Simulation summary

elpasolite Rb2NaYF6 | a calculation of Ce³⁺'s light (PBEsol ΔSCF and a learned potential's force constants) | width of each of the two Ce³⁺ emission bands at 300 K 387 meV
cubic SrHfO3 (space group #221) | PBE0 | total magnetic moment per atom 0.00 μB/atom
LiY4RhSi4 (space group #11) | r²SCAN | largest atomic magnetic moment 0.13 μ_B | J_s 0.04 T | magnitude of the spin polarization at the Fermi level 2 % | energy change from FM to the most stable non-FM ordering 23 meV per magnetic atom
NaNiBO3 (space group #15) | r²SCAN+U | spin polarisation of the current along its most favourable direction 0.0 % | maximum altermagnetic splitting ΔE_max 0.00 eV | avg. altermagnetic splitting ΔE_avg 0.000 eV | energy of the lowest non-altermagnetic order relative to the lowest altermagnetic order -11.1 meV per magnetic atom
PtAc2N2 (space group #139) | r²SCAN | total magnetic moment per atom 0.00 μB/atom
ZrSeS (space group P3m1) | the RPA on formation and cohesion (on PBEsol's orbitals) | RPA cohesive energy 5.26 eV per atom
UIrSi3 (space group #107) | GGA-PBE | atomic volume 17.0 Å³/atom
ZrNi3H4 (space group #31) | r²SCAN | total magnetic moment per atom 0.00 μB/atom